First-principles data

rhombohedral F₆PtSr (R3̄, no. 148) by an optimally tuned hybrid (PBE-based, with a spin-orbit correction) → calculated excess of the least direct gap over the band gap, by the optimally tuned hybrid 0.06 eV
rhombohedral Al₄CaTb (R3̄m, no. 166) by BEEF-vdW (remark: 4f moments left out) → net moment 0.0 μB per atom
orthorhombic HfK₂O₃ (Pnma, no. 62) by hybrid DFT (HSE06) → net moment 0.0 μB per atom
As in Al9Ga27N36 by VASP (HSE06 on PBE+U geometries) → level above the valence edge 0.7232 eV, DLTS peak temperature 360 K, luminescence energy 2.74 eV, radiative electron capture coefficient 5.76 10⁻¹³ cm³/s
Si: the Si(001) surface with 1 As, 1 P, 1 Si and 2 H added, structure ffdbc8 by DFT (r2SCAN) → energy from the start -1.11 eV
Pt3Zn (P2/m), (001) surface by RPBE → adsorption energy of O by RPBE 1.79 eV
(001)-oriented tetragonal PRu₂SiTh surface (I4mm, no. 107) by RPBE → adsorption energy of N by RPBE -1.43 eV
tetragonal Ir₂Si₂U (P4/nmm, no. 129) by DFT (r2SCAN) → energy of formation -1.0 eV per atom
orthorhombic O₆RbTa₂Tl (Imma, no. 74) by hybrid DFT (HSE06) → calculated least direct gap 2.34 eV
Ni3VS4 (P-43m) by DFT (PBE) → density 4.01 g/cm³, energy above competing phases -37 meV/atom, cohesive energy 4.61 eV/atom, states at Fermi level 0.86 per eV per atom
tetragonal AsCa₂Pd₈ (P4/mmm, no. 123), compare: mixture by DFT (LDA) → volume in LDA 15.90 Å³ per atom, formation energy in LDA -0.544 eV per atom
tetragonal Be₂Ir₂Ti (I4/mmm, no. 139) by DFT (r2SCAN) → volume 12 Å³ per atom
Ag(0.3% Sb) with Σ5(310) grain boundaries and 25 nm grain size by PBE segregation energy in McLean's isotherm → solute left in the grains 0.100 at%
ZnPdCl4 (C2/c) by hybrid DFT (HSE06) → calculated least direct gap 3.17 eV
orthorhombic Al₂S₄Zn (Pmm2, no. 25) by DFT (r2SCAN) → volume 21 Å³ per atom [experiment: Al2S4Zn (Fd-3m): volume 17.88 Å³/atom (diffraction)]
PbS2O6F2 (P-3) by hybrid DFT (HSE06) → calculated least direct gap 5.83 eV
TiN (B₁) with the N-richness parameter set to 0.4 by PBE surface energies in the Wulff construction → share of {100} facets 100 %
tetragonal BrC₂ClPa₂ (P4mm, no. 99), face: (0 0 1) by DFT (r2SCAN) → share of the equilibrium shape on its main form of face 82 %, flatness of the equilibrium shape 12.63, elongation of the equilibrium shape 1, share of the equilibrium shape on {001} 82 %
rhombohedral B₂₄UZr (R3̄m, no. 166) by the free ion's multiplets → free f ion's effective moment at 300 K 3.7 μB
trigonal N₂OZn₂Zr (P3m1, no. 156) by HSE06+D3 → volume 12 Å³ per atom
hexagonal Br₃Cl₃La₂ (P6̄, no. 174) by PBEsol ΔSCF estimate → estimated depth of Ce³⁺'s 5d level below the conduction band 0.53 eV
Na2Bi3Te6 (R-3m) by DFT (r2SCAN) → volume 34 Å³ per atom
Hg-doped Al₁₁Ga₂₁In₄N₃₆ by HSE06 with charge correction, and PBE+U band edges corrected to HSE06 → luminescence energy 2.14 eV
LiBiO3 (R-3) by DFT (r2SCAN) → volume 12 Å³ per atom